Computed values

When LaCuPb (#186) is calculated with r2SCAN meta-GGA, the minimum optical phonon frequency ω_min at the Γ point (imaginary modes negative) is 68.61 1/cm. We ran HSE06+D3(BJ) on InSe (#12) and found that its minimum optical phonon frequency ω_min at the Γ point (imaginary modes negative) is 38.63 1/cm. When wurtzite BP (P63mc) (+3% uniaxial strain along [11-20]) is calculated with GGA-PBEsol, the minimum optical phonon frequency ω_min at the Γ point (imaginary modes negative) is 206.4 1/cm, the Tr(κ_L)/3 at 300 K is 356.2 W m-1 K-1, the κ_L perpendicular to c at 300 K is 371.0 W m-1 K-1, the κ_ph ∥ c at 300 K is 326.8 W m-1 K-1 and the κ_l,avg (300 K, no isotope scattering) is 384.4 W m-1 K-1. Experimentally, unstrained BP (F-43m) has a thermal conductivity of 350 W/(m K) (300 K) and a thermal conductivity of 490 W/(m K) (295 K, time-domain thermoreflectance). When TiMo2Cr (P4/mmm) is calculated with GGA-PBEsol, the minimum optical phonon frequency ω_min at the Γ point (imaginary modes negative) is 151.8 1/cm. When Ta3Mg (#123) (using the Ta3In cell parameters) is calculated with r2SCAN meta-GGA, the minimum optical phonon frequency ω_min at the Γ point (imaginary modes negative) is 101.2 1/cm. When cubic Heusler Mn3Ga is calculated with DFT-LDA (remark: not the ground state; doubtful), the minimum optical phonon frequency ω_min at the Γ point (imaginary modes negative) is 86.50 1/cm. When NbWSi2C4 (P3m1) is calculated with GGA-PBEsol, the minimum optical phonon frequency ω_min at the Γ point (imaginary modes negative) is 79.58 1/cm. We ran r2SCAN meta-GGA on AgSbF6 (#148) (external pressure of 3 GPa) and found that its minimum optical phonon frequency ω_min at the Γ point (imaginary modes negative) is 84.77 1/cm, its average high-frequency dielectric constant is 2.406 and its n_∞ (orientational average) is 1.551. We ran HSE06 hybrid DFT on Cu2Ga2STe3 (#5) (-1% biaxial strain parallel to (001)) and found that its minimum optical phonon frequency ω_min at the Γ point (imaginary modes negative) is 60.46 1/cm. When Rh2ZnIn (#123) is calculated with HSE12s, the minimum optical phonon frequency ω_min at the Γ point (imaginary modes negative) is 138.1 1/cm. We ran HISS on Pd2RhAl (P4/mmm) and found that its minimum optical phonon frequency ω_min at the Γ point (imaginary modes negative) is 130.9 1/cm. We ran GGA-PBEsol on Sr2La2O2S3 (#12) and found that its minimum optical phonon frequency ω_min at the Γ point (imaginary modes negative) is 77.32 1/cm, its average high-frequency dielectric constant is 4.813 and its n_∞ (orientational average) is 2.194. We ran HISS on PbZn3S2Se2 (#6) and found that its minimum optical phonon frequency ω_min at the Γ point (imaginary modes negative) is 37.18 1/cm. We ran GGA-PBEsol on hafnon (HfSiO4) and found that its minimum optical phonon frequency ω_min at the Γ point (imaginary modes negative) is 135.6 1/cm, its Tr(κ_L)/3 at 300 K is 19.64 W m-1 K-1, its κ_L perpendicular to c at 300 K is 18.96 W m-1 K-1, its κ_ph ∥ c at 300 K is 21.00 W m-1 K-1 and its κ_l,avg (300 K, no isotope scattering) is 19.77 W m-1 K-1. In the lab, it shows a thermal conductivity of 13.3 W/(m K) (polycrystal, 97.6% dense, 303 K, laser flash and hot disk) and a thermal conductivity of 11 W/(m K) (polycrystal, 295 K). When Hf8Rh2AgAu (I4/mmm) (-1% biaxial strain in the (110) plane) is calculated with GGA-PBEsol, the minimum optical phonon frequency ω_min at the Γ point (imaginary modes negative) is 59.35 1/cm. When BaMgCu2P2 (#164) (-1% biaxial strain parallel to (11-20)) is calculated with PET-MAD-S 1.6 (machine-learned potential), the minimum optical phonon frequency ω_min at the Γ point (imaginary modes negative) is 89.30 1/cm. When LiCu2BiS4 (#121) (-1.5% biaxial strain parallel to (001)) is calculated with PET-MAD-S 1.6 (machine-learned potential), the minimum optical phonon frequency ω_min at the Γ point (imaginary modes negative) is 71.35 1/cm. We ran HSE06 hybrid DFT on Ta2Si (#140) ((110) in-plane biaxial strain of +2.4%, no out-of-plane cell relaxation) and found that its minimum optical phonon frequency ω_min at the Γ point (imaginary modes negative) is 85.93 1/cm. When paraguanajuatite (Bi2Se3) (-4.5% strain along [0001], no Poisson relaxation) is calculated with rVV10, the minimum optical phonon frequency ω_min at the Γ point (imaginary modes negative) is 44.83 1/cm. We ran DFT-LDA on CsKH2Br4 (I422) and found that its minimum optical phonon frequency ω_min at the Γ point (imaginary modes negative) is 26.28 1/cm. We ran r2SCAN meta-GGA on GeSiO4 (#65) and found that its minimum optical phonon frequency ω_min at the Γ point (imaginary modes negative) is 196.0 1/cm, its Tr(κ_L)/3 at 300 K is 54.65 W m-1 K-1 and its κ_l,avg (300 K, no isotope scattering) is 57.41 W m-1 K-1. When GaAl4BP6 (#8) is calculated with GGA-PBEsol, the minimum optical phonon frequency ω_min at the Γ point (imaginary modes negative) is 81.93 1/cm. We ran PET-MAD-S 1.6 (machine-learned potential) on MgTiCu4 (#216) (using the MgHfCu4 cell parameters) and found that its minimum optical phonon frequency ω_min at the Γ point (imaginary modes negative) is 97.49 1/cm. We ran HSE03 on HfW2N (#65) and found that its minimum optical phonon frequency ω_min at the Γ point (imaginary modes negative) is 94.63 1/cm.